First-principles data

crystal & space group & system & method & result & experimental value \\
\hline
Na5InO4 & Pmmn & (010) surface, 15.2 Å film & MVS & ionization potential 3.77 eV & - \\
WAlO4 & Pmmm & - & PBEsol & volume 10.2 Å³/atom & WAlO4 (C2/m): volume 9.78 Å³/atom (diffraction) \\